CaHfPd4P4 (space group C2/m, #12), +1% uniaxial strain along [010]
functional: GGA-PBE
lattice constant a: 10.83 Å
lattice constant b: 4.051 Å
lattice constant c: 8.273 Å
density: 7.544 g/cm³
mean distance to the nearest neighbour: 2.418 Å
shortest distance from Pd to its first shell of neighbours: 2.335 Å

Bi2InSbTe6 (space group R3m), +1.2% biaxial strain in the (0001) plane
functional: PBE+D3(BJ)
lattice constant a: 4.378 Å
lattice constant c: 58.66 Å
density: 7.265 g/cm³
mean distance to the nearest neighbour: 3.052 Å
shortest distance from Te to its first shell of neighbours: 2.928 Å
longest distance from Te to its first shell of neighbours: 3.248 Å

MnPd3Ge2 (space group Pnma, #62)
functional: GGA-PBE
lattice constant a: 6.949 Å
lattice constant b: 3.162 Å
lattice constant c: 16.66 Å
expt.: a = 6.91, b = 3.146, c = 16.504 Å (on the paper's own axes)

Nb2MnCoSb2 (space group R3m, #160), +3% uniaxial strain along [11-20]
functional: GGA-PBE
lattice constant a: 4.248 Å
lattice constant c: 20.39 Å
density: 8.338 g/cm³
mean distance to the nearest neighbour: 2.533 Å
shortest distance from Nb to its first shell of neighbours: 2.457 Å
longest distance from Nb to its first shell of neighbours: 3.026 Å

ordered Zr0.5Ti0.5S2 (space group I-4m2, #119), -1% biaxial strain in the (110) plane
functional: GGA-PBEsol
lattice constant a: 4.927 Å
lattice constant c: 10.30 Å
density: 3.553 g/cm³
mean distance to the nearest neighbour: 2.422 Å
shortest distance from Zr to its first shell of neighbours: 2.471 Å
longest distance from Zr to its first shell of neighbours: 2.518 Å

HgMnF3 (space group Cmcm)
functional: PBE+U
lattice constant a: 3.056 Å
lattice constant b: 14.12 Å
lattice constant c: 7.861 Å

Zn2SnGeO6 (space group R3, #146), at 4 GPa
functional: GGA-PBEsol
lattice constant a: 5.130 Å
lattice constant c: 13.68 Å
density: 6.679 g/cm³
mean distance to the nearest neighbour: 1.939 Å
mean distance from the Zn site to its 6 nearest neighbours: 2.128 Å

Li3Cu3PAs (space group P3m1, #156), +1% uniaxial strain along [1-100]
functional: GGA-PBEsol
lattice constant a: 4.091 Å
lattice constant c: 7.449 Å
density: 4.922 g/cm³
mean distance to the nearest neighbour: 2.394 Å
shortest distance from As to its first shell of neighbours: 2.386 Å
longest distance from As to its first shell of neighbours: 2.738 Å

Sr2NbTiO6 (space group P4/mmm)
functional: DFT-LDA
lattice constant a: 3.932 Å
lattice constant c: 7.851 Å
density: 5.637 g/cm³
mean distance to the nearest neighbour: 2.105 Å
shortest distance from O to its first shell of neighbours: 1.946 Å
longest distance from O to its first shell of neighbours: 1.979 Å

NbW2 (space group I4/mmm, #139), +0.8% biaxial strain in the (001) plane
functional: GGA-PBE
lattice constant a: 3.241 Å
lattice constant c: 9.630 Å
density: 15.12 g/cm³
mean distance to the nearest neighbour: 2.780 Å
shortest distance from W to its first shell of neighbours: 2.762 Å
longest distance from W to its first shell of neighbours: 2.816 Å

Ag2InSn (space group P-6m2, #187), -1.5% uniaxial strain along [0001]
functional: GGA-PBE
lattice constant a: 3.342 Å
lattice constant c: 9.159 Å
density: 8.421 g/cm³
mean distance to the nearest neighbour: 2.974 Å
shortest distance from Ag to its first shell of neighbours: 2.954 Å
longest distance from Ag to its first shell of neighbours: 3.342 Å

CuSn4 (space group Ccce, #68), -1.5% biaxial strain in the (010) plane
functional: GGA-PBEsol
lattice constant a: 6.195 Å
lattice constant c: 6.186 Å

HfNbN2 (space group P-6m2)
functional: GGA-PBE
lattice constant a: 3.054 Å
lattice constant c: 5.563 Å
density: 11.06 g/cm³
mean distance to the nearest neighbour: 2.233 Å

beta-HGaO2, +1% biaxial strain in the (001) plane
functional: r²SCAN
lattice constant a: 2.988 Å
lattice constant b: 4.390 Å
lattice constant c: 4.874 Å
density: 5.338 g/cm³
mean distance to the nearest neighbour: 1.390 Å
shortest distance from Ga to its first shell of neighbours: 1.938 Å
expt.: unstrained HGaO2 (orthorhombic, Pnma): density = 5.2 g/cm³

Y2Sc2InN5 (space group I4/mmm, #139), -1.6% biaxial strain in the (001) plane
functional: GGA-PBEsol
lattice constant a: 3.272 Å
lattice constant c: 23.43 Å
density: 5.994 g/cm³
mean distance to the nearest neighbour: 2.285 Å
shortest distance from Y to its first shell of neighbours: 2.314 Å
longest distance from Y to its first shell of neighbours: 2.539 Å

Cd2SnZnO4 (space group Pm, #6), +1.2% biaxial strain in the (001) plane
functional: r²SCAN+D3(BJ)
lattice constant a: 5.881 Å
lattice constant b: 3.461 Å
lattice constant c: 5.810 Å
density: 6.648 g/cm³
mean distance to the nearest neighbour: 2.054 Å
shortest distance from Zn to its first shell of neighbours: 1.928 Å

ThNi5 (space group P6/mmm), +1.5% biaxial strain in the (0001) plane
functional: GGA-PBEsol
lattice constant a: 4.943 Å
lattice constant c: 3.892 Å
density: 10.60 g/cm³
mean distance to the nearest neighbour: 2.487 Å
shortest distance from Th to its first shell of neighbours: 2.854 Å
longest distance from Th to its first shell of neighbours: 3.146 Å
expt.: unstrained ThNi5 (Zn5Ca type, P6/mmm): a = 4.92, c = 3.99 Å

CaCdCl4, two-dimensional (2D) nanosheet, -1.5% uniaxial strain in its plane, at right angles to a shortest lattice vector
functional: GGA-PBE
lattice constant a: 4.026 Å
lattice constant b: 6.803 Å
mean distance to the nearest neighbour: 2.683 Å
height between the outermost atoms: 2.906 Å
shortest distance from Cl to its first shell of neighbours: 2.654 Å
longest distance from Cl to its first shell of neighbours: 2.754 Å

WAl5 (space group P6_322, #182)
functional: r²SCAN
lattice constant a: 4.865 Å
lattice constant c: 8.825 Å
density: 5.852 g/cm³
mean distance to the nearest neighbour: 2.736 Å
shortest distance from Al to its first shell of neighbours: 2.733 Å
longest distance from Al to its first shell of neighbours: 2.839 Å
expt.: WAl5 (δ, hexagonal MoAl5-type): density = 5.71 g/cm³ (X-ray)

MoReSe4 (space group P-6m2, #187), at 3 GPa
functional: PBE+D3(BJ)
lattice constant a: 3.214 Å
lattice constant c: 12.35 Å
density: 8.991 g/cm³
mean distance to the nearest neighbour: 2.515 Å
shortest distance from Se to its first shell of neighbours: 2.511 Å
longest distance from Se to its first shell of neighbours: 2.519 Å

Li3V3S5Se (space group Cm, #8), -1.5% biaxial strain in the (001) plane
functional: GGA-PBEsol
lattice constant a: 16.88 Å
lattice constant b: 3.248 Å
lattice constant c: 6.361 Å
density: 3.933 g/cm³
mean distance to the nearest neighbour: 2.358 Å
shortest distance from S to its first shell of neighbours: 2.223 Å

tetragonal BaTiO3 (space group P4mm)
functional: GGA-PBEsol
lattice constant a: 3.959 Å
lattice constant c: 4.037 Å
density: 6.119 g/cm³
mean distance to the nearest neighbour: 2.089 Å
shortest distance from Ti to its first shell of neighbours: 1.850 Å
expt.: a = 3.98, c = 4.01 Å (tetragonal perovskite, 298 K), density = 6.01 g/cm³ (tetragonal, single crystal)

SiO2 (space group C2/c), +1.6% biaxial strain in the (010) plane
functional: GGA-PBE
lattice constant a: 9.095 Å
lattice constant b: 5.033 Å
lattice constant c: 9.122 Å
density: 2.062 g/cm³
mean distance to the nearest neighbour: 1.633 Å
shortest distance from O to its first shell of neighbours: 1.628 Å
expt.: unstrained SiO2 (hexagonal): density = 2650 kg/m³ (298 K)

ordered Sc0.6Al0.4N (space group Immm, #71)
functional: GGA-PBEsol
lattice constant a: 3.046 Å
lattice constant b: 4.387 Å
lattice constant c: 15.22 Å
density: 4.227 g/cm³
mean distance to the nearest neighbour: 2.120 Å
shortest distance from N to its first shell of neighbours: 2.081 Å

Cu2ScAlO4 (space group P-6m2), +1.5% biaxial strain in the (11-20) plane
functional: GGA-PBEsol
lattice constant a: 3.053 Å
lattice constant c: 23.07 Å
density: 4.754 g/cm³
mean distance to the nearest neighbour: 1.898 Å
shortest distance from Sc to its first shell of neighbours: 2.072 Å
longest distance from Sc to its first shell of neighbours: 2.083 Å

CdZnSSe (space group P3m1), +0.5% biaxial strain in the (0001) plane
functional: GGA-PBE
lattice constant a: 4.140 Å
lattice constant c: 6.736 Å
density: 4.796 g/cm³
mean distance to the nearest neighbour: 2.446 Å
shortest distance from Cd to its first shell of neighbours: 2.555 Å
longest distance from Cd to its first shell of neighbours: 2.680 Å

ordered Mg0.5Cd0.5 (space group P3m1, #156), +1.5% biaxial strain in the (0001) plane
functional: GGA-PBE
lattice constant a: 3.273 Å
lattice constant c: 14.69 Å
density: 4.997 g/cm³
mean distance to the nearest neighbour: 3.068 Å
shortest distance from Mg to its first shell of neighbours: 3.063 Å
longest distance from Mg to its first shell of neighbours: 3.273 Å

YSc2InN4 (space group Pmm2, #25), +0.8% biaxial strain in the (001) plane
functional: GGA-PBE
lattice constant a: 3.323 Å
lattice constant b: 4.703 Å
lattice constant c: 6.554 Å
density: 5.669 g/cm³
mean distance to the nearest neighbour: 2.287 Å
shortest distance from In to its first shell of neighbours: 2.352 Å

AgHgIn6 (space group P-6m2, #187)
functional: GGA-PBEsol
lattice constant a: 6.529 Å
lattice constant c: 5.182 Å
density: 8.657 g/cm³
mean distance to the nearest neighbour: 3.187 Å
shortest distance from Hg to its first shell of neighbours: 3.199 Å
longest distance from Hg to its first shell of neighbours: 3.265 Å

FeNi2P2O8 (space group P21/c)
functional: PBE+U
lattice constant a: 4.894 Å
lattice constant b: 9.414 Å
lattice constant c: 8.056 Å
β of the conventional cell: 126.7 °

PtNiGeSi (space group P2_1/m, #11), +1% uniaxial strain along [100]
functional: GGA-PBE
lattice constant a: 5.430 Å
lattice constant b: 3.556 Å
lattice constant c: 6.078 Å
density: 10.03 g/cm³
mean distance to the nearest neighbour: 2.389 Å
shortest distance from Ge to its first shell of neighbours: 2.384 Å

La2TiFeO6 (space group R-3), -1% biaxial strain in the (0001) plane
functional: GGA-PBEsol
lattice constant a: 5.543 Å
lattice constant c: 13.39 Å
density: 6.675 g/cm³
mean distance to the nearest neighbour: 2.044 Å
shortest distance from Ti to its first shell of neighbours: 1.951 Å
longest distance from Ti to its first shell of neighbours: 1.951 Å